1. SbSiTe3 in R-3: DD-RSH-CAM with spin-orbit coupling theoretical Eg 0.69 eV [measured: band gap 0.6 eV (powder, optical absorption edge)]
2. TcBaO3 in Pm-3m, cubic: r2SCAN theoretical Eg 1.47 eV